First-principles data

Within Meep, on r²SCAN, full-Heusler TiCo2Si is found to have a WGP extinction ratio at 365 nm of 45.1 dB and a WGP transmission T (λ = 365 nm) of 62 %. Within the Boltzmann equation for a metal (r²SCAN, scaled by Ziman's formula, with PBEsol's spin-orbit correction), Pd3Te4 in R-3m is found to have an electrical resistivity due to phonon scattering at 77 K in the Ziman approximation, using r2SCAN with any correction for spin-orbit interaction of 5.10 μΩ cm. Within a photodiode's simulation (drift-diffusion, with HSE06's gap and AMSET on r²SCAN's bands), Cd2Sn3O8 in C2/m (wavelength: 300, thickness: 2000, diameter: 80, bias: 5, gap: HSE06, bands: semilocal) is found to have a photodiode 3 dB bandwidth of 7.73 GHz, a QE at 300 nm of 100 %, a bandwidth-efficiency product (BEP) of 7.73 GHz and a saturation photocurrent density of 542.2 A/cm². Within DFT (r2SCAN), a (10-10)-oriented surface of niobium chromium silicide (NbCrSi) in No. 189 is found to have a workfunction of 4.0 eV. the Fe-Co-Ga compound FeCo4Ga in No. 156 was studied in DFT (r2SCAN), where its site magnetic moment (max.) equals 3.00 μ_B, its net magnetization equals 1.67 T, its absolute value of the spin polarization at E_F equals 58 % and its E(lowest non-FM order) − E(FM) equals 83 meV per magnetic atom. thallium calcium iodide (Tl2Ca3I8) in No. 12 was studied in r²SCAN+rVV10, where its atomic volume equals 44 Å³/atom. Within DFT (r2SCAN), Zn3BeS4 in I-42m (temperature: 300) is found to have a r2SCAN-BTE phonon thermal conductivity at room temperature, maximised over all directions of 19.63 W/m-K, a mean κ_lat at room temperature with no phonon–isotope scattering (r2SCAN phonon BTE) of 20.04 W/m-K, a fractional four-phonon contribution to the inverse lifetime of heat-carrying phonons at room temperature from Boltzmann transport theory at the r2SCAN level of 9.5 %, a Λ at κ_cum/κ_L = 0.5 (r2SCAN phonon BTE, 300 K) of 244.2 nm, a κ_ph,a (300 K, r2SCAN BTE) of 18.46 W/m-K and a κ_ph(300 K) parallel to b from the Peierls–Boltzmann equation at the r²SCAN level of 18.46 W/m-K. lead platinum oxide (Pb2PtO6) in No. 58 was studied in hybrid DFT (HSE06), where its computed bandgap equals 1.0 eV. MgCu2SiTeSe3 in No. 8 was studied in r²SCAN, of the electrons alone, at long wavelengths, where its Δn equals 0.164 and its index of refraction equals 2.782. a (210)-oriented CsCl-type FeTi surface (without spin polarization) was studied in DFT (r2SCAN), where its γ_surf equals 3.2 J/m2. CoC4N2H4Cl2 in Cmmm was studied in DFT (r2SCAN), where its density ρ equals 2.27 g/cm^3, its E_compound − E_competing phases equals 178 meV/atom and its atomisation energy per atom equals 4.61 eV/atom. Within hybrid DFT (HSE06), zirconium nickel antimonide (Zr3Ni3Sb4) in No. 220 is found to have a lattice thermal conductivity κ_a at room temperature (Boltzmann transport, HSE06 hybrid functional) of 4.46 W/m-K, a HSE06 phonon thermal conductivity in the b direction at room temperature from Boltzmann transport theory of 4.46 W/m-K, a lattice part of the thermal conductivity parallel to c at room temperature (Boltzmann transport theory, HSE06 hybrid DFT) of 4.46 W/m-K, a thermal-conductivity-weighted median phonon mean free path at room temperature from HSE06 BTE calculations of 28.5 nm, a directionally averaged lattice thermal conductivity κ_L of the isotopically pure crystal at room temperature from the HSE06 phonon BTE of 4.80 W/m-K and a relative weight of the four-phonon channel in the scattering of phonons that carry heat, from HSE06-based Boltzmann transport at room temperature of 4.4 %. In experiments on it, the thermal conductivity is 4.3 W/(m K) (polycrystal, 295 K, measured total thermal conductivity).